First-principles data

BeZn<sub>3</sub>S<sub>4</sub> (space group P3m1) (under biaxial strain of +1% in the (11-20) plane) was studied in PBE0@PBE, where its calculated smallest direct gap equals 4.413 eV.

Cu<sub>2</sub>InGaSe<sub>4</sub> (space group I-4) was studied in HSE03, where its calculated smallest direct gap equals 0.877 eV.

A free-standing 2D crystal of HfTiSe<sub>2</sub>Te<sub>2</sub> was studied in MACE-MPA-0 (machine-learned potential), where its energy of formation equals -1.02 eV per atom.

W3MoO12 (space group Cm) (+2.4% uniaxial strain along [100], other dimensions held) was studied in HSE06@PBE, where its calculated band gap equals 3.00 eV.

ZrSiC2 (space group P63mc) (-3% biaxial strain in the (0001) plane, other dimensions held) was studied in revPBE, where its hole mass (harmonic mean over directions) equals 0.558 m_e.

In experiments on BiMnO3 (monoclinic distorted perovskite, C2/c), the saturation moment per atom is 0.72 μB (ceramic, 5 K, magnetometry). BiMnO3 (space group R3) was studied in optB86b-vdW (remark: not the ground state), where its net moment equals 0.20 μB per atom.

In the lab, NaNbO3 (R3c) shows a = 5.481, c = 13.685 Å (12 K, neutron powder diffraction). In the lab, NaNbO3 (orthorhombic, Pbcm) shows a density of 4.55 g/cm³. N-phase NaNbO<sub>3</sub> was studied in DFT-PBEsol, where its lattice constant a equals 5.489 Å, its lattice constant c equals 13.70 Å, its density equals 4.567 g/cm³ and its mean distance to the nearest neighbour equals 1.998 Å.

Within DFT (LDA), Cu<sub>3</sub>As (space group I-43d) (uniaxial [001] strain of -1.5%) is found to have a density of states within about 0.4 eV of the Fermi level of 0.245 states/eV per atom, an energy relative to the unstrained cell of 1.030 meV/atom and a uniaxial stress, positive in tension of -1.593 GPa.

A free-standing 2D crystal of BiSb<sub>3</sub>Se<sub>4</sub>Te<sub>2</sub> (under an in-plane biaxial strain of -1.6%) was studied in r²SCAN+rVV10, where its ionization potential equals 5.73 eV.

Mg3PdCu8 (space group P-4m2) was studied in MACE-MPA-0 (machine-learned potential) (remark: without LO-TO splitting), where its top optical phonon equals 298 cm⁻¹.

Within DFT-PBEsol, ordered AlAs<sub>0.5</sub>Sb<sub>0.5</sub> (space group P3m1) (remark: without LO-TO splitting) is found to have a top optical phonon of 354 cm⁻¹.

ZrTiCrN<sub>3</sub> (space group P3m1) was studied in DFT (LDA) (remark: not the ground state), where its net moment equals 0.30 μB per atom.

Within DFT (LDA), zinc blende FeO (with the lattice vectors of ZnO) is found to have a net moment of 2.00 μB per atom.

In the lab, unstrained LiTaO3 (R3c) shows a volume of 10.57 Å³/atom (293 K, diffraction). Within DFT-PBE, ferroelectric LiTaO3 (space group R3c) (-0.5% biaxial strain in the (0001) plane) is found to have a volume of 10.8 Å³ per atom.

In the lab, AlSb (F-43m) shows an electron mass of 0.39 m_e (zincblende). AlSb was studied in DFT-PBE (remark: doubtful), where its mean electron mass equals 0.17 electron masses.

Sc2AlGaN4 (space group Pmmm) was studied in PBE0, where its calculated band gap equals 2.45 eV.